DFT results

Compound  Symmetry  System  Theory  Remark  Result  measured
Ca1 Cu1 Ir1  Imma, #74  at the lattice parameters of CaIrPd  DFT-PBEsol  -  electronic DOS in a window of about ±0.2 eV centered on the Fermi energy 0.750 states/eV per atom; direction-averaged Drude plasma frequency 4.016 eV; direction-averaged ρλ 13.35 10⁻¹⁶ Ω m²  -
Ag1 Br4 Li3  I-42m, #121  -  DFT-r2SCAN  doubtful  hole eff. mass (directional harmonic avg.) 1.457 m0  -
ilmenite NiTiO3  R-3, #148  under uniaxial strain of -1.5% in the [0001] direction, other dimensions fixed  B3LYP  not the ground state; without LO-TO splitting  top zone-centre optical mode 715 1/cm  unstrained NiTiO3 (R-3): highest zone-centre phonon 705 cm⁻¹ (powder, Raman spectroscopy)
ordered Al2CS0.5Se0.5  I-4, #82  [100]–[001] shear strain: +5.4%  evGW0@r²SCAN  -  calculated minimum direct band gap 2.398 eV  -
Ge1 Mo1 Te3  R-3, #148  -  DFT-HSE06  -  max. atomic spin moment m_s 2.607 Bohr magnetons  -
Pb1 Pt3 Si2 Ti3  Imm2, #44  -  DFT-PBEsol  doubtful  static dielectric constant κ 25.2  -
Ga1 Se4 Ta1  P2/c, #13  -  DFT-r2SCAN  -  E_f -0.65 eV atom⁻¹  -
CuAlTe2  Pm  at 2 GPa  DD-PBE0  -  calculated electronic band gap 1.10 eV  CuAlTe2 (I-42d) at ambient pressure: band gap 2.06 eV